DFT results

Formula & Symmetry & Theory & Result & experiment \\
\hline
KCdGeAs2 & P-1 & r²SCAN+rVV10 & net magnetic moment μ 0.0 μB per atom & - \\
LaCm3O6 & C2/m & HSE06 & calculated lowest direct bandgap 4.46 eV & - \\
VTl2CsO4 & P2_1/m & r²SCAN+rVV10 & ρ_calc 6.60 g/cm³; E_coh 4.66 eV per atom & - \\
CrMnLiCl6 & R3 & r2SCAN & ρ_calc 2.85 g/cm³; E_coh 3.41 eV per atom & - \\
In2YNaF6 & Fm-3m & r2SCAN & ρ_calc 4.43 g/cm³; E_coh 4.53 eV per atom & - \\
RhCd6Cl3 & R-3c & r²SCAN+rVV10 & ρ_calc 5.96 g/cm³; E_coh 2.11 eV per atom; D(EF) 0.085 per eV per atom & - \\
AgNa2Cl3 & P-3m1 & r²SCAN+rVV10 & ΔHf -1.7 eV per atom & - \\
TlAuN2O4 & P-1 & r2SCAN & ΔHf -0.3 eV per atom & - \\
PbHf3 & R3m & r2SCAN & net magnetic moment μ 0.0 μB per atom & - \\
AuLi3C4 & R-3m & r2SCAN & volume 14 A^3/atom & - \\
LuFe6Ge6 & P6/mmm & PBE & ΔHf -0.3 eV per atom & - \\
YLiCs2Sb2 & P4_2/nmc & HSE06 with spin-orbit coupling & energy gap Eg from HSE06 with spin-orbit interaction 1.95 eV; E_inv (HSE06, negative for inverted bands) 2.04 eV & - \\
Ta9C8O2 & R-3m & r²SCAN+rVV10 & net magnetic moment μ 0.0 μB per atom & - \\
Na3SbO3 & P-3 & PBE & calculated band gap 2.8 eV & - \\
ScLiTe2 & P-3m1 & HSE06 & calculated band gap 1.2 eV & - \\
Ga2Cs2Se5 & C2/c & PBE & calculated lowest direct bandgap 2.13 eV & band gap 2.08 eV (monoclinic, one-dimensional chains with diselenide units, powder, UV/vis diffuse reflectance) \\
As5N2S8Cl5 & P1 & r²SCAN+D4 & volume 26 A^3/atom & - \\
HgPb4S5 & C2 & r²SCAN+rVV10 & ΔHf -0.6 eV per atom & - \\
Pb3(AsO4)2 & C2 & r²SCAN with spin-orbit coupling & valence-band-edge spin splitting calculated with r²SCAN 1 meV; spin splitting at the bottom of the conduction band with the r2SCAN meta-GGA 53 meV; ΔE_valley (VBM, r2SCAN) 1 meV & - \\
Be2LiNa2RbF8 & P-3m1 & r2SCAN & ρ_calc 3.15 g/cm³; energy above the convex hull of competing phases 20 meV/atom; E_coh 4.64 eV per atom & - \\
O3-CrKS2 & - & spin-polarised G0W0@HSE06 (with PBE+U's spin-orbit coupling added) & conduction band edge spin splitting (HSE06+G0W0 with SOC) 0.32 eV; G0W0(HSE06) quasiparticle gap including SOC 3.29 eV; offset of the lowest unoccupied d level above the conduction band edge from HSE06-based G₀W₀ including spin-orbit coupling 0.00 eV & - \\
Pa2O4S & R-3m & HSE06 & calculated band gap 2.2 eV & - \\
YLiTe2 & I4_1/amd & r²SCAN+rVV10 & net magnetic moment μ 0.0 μB per atom & - \\
GaZnTi6 & Fm-3m & r2SCAN & net magnetic moment μ 0.0 μB per atom & - \\